DFT results

Crystal  Space group  Case  Theory  Cell volume per atom [Å3/atom]  experimental value
InN  -  +1.5% (10$\bar{1}$0) biaxial strain  GGA-PBE  16.3  unstrained InN (P63mc): volume 15.39 Å³/atom (diffraction)
W$_{3}$MoSSe$_{7}$  P3m1  +1% (0001) biaxial strain  GFN1-xTB (tight binding)  19.1  -
NbP  I4$_{1}$md  -3% (110) biaxial strain  PET-OMat-S (machine-learned potential)  15.4  -
SiO$_{2}$  Cc  [010] axis strained uniaxially by -3.6%  GGA-PBEsol  14.8  unstrained SiO2 (Cc): volume 14.65 Å³/atom (diffraction)
Ta$_{4}$AlC$_{3}$ MAX phase  -  -  PET-OMat-S (machine-learned potential)  12.9  volume 12.64 Å³/atom (293 K, diffraction)
α-SnO  P4/nmm  +1% biaxial strain in the (001) plane  optB88-vdW  19.8  unstrained SnO (P4/nmm): volume 17.48 Å³/atom (diffraction)
InAlGe  P6$_{3}$/mmc  under an applied pressure of 2 GPa  GGA-PBEsol  21.0  -
Mg$_{2}$AsCl  R3m  -3% (0001) biaxial strain  LAK  26.0  -
nickeline (NiAs)  P63/mmc  -  PET-OMat-S (machine-learned potential)  14.4  volume 14.07 Å³/atom (diffraction)
InPS4  I-4  -0.75% biaxial strain in the (100) plane  GGA-PBEsol  23.6  unstrained InPS4 (I-4): volume 23.87 Å³/atom (diffraction)
LuScSi$_{2}$O$_{7}$  C2  -  GGA-PBEsol  11.9  -
NbW$_{3}$S$_{8}$  P$\bar{6}$m2  -  DFT-LDA  17.4  -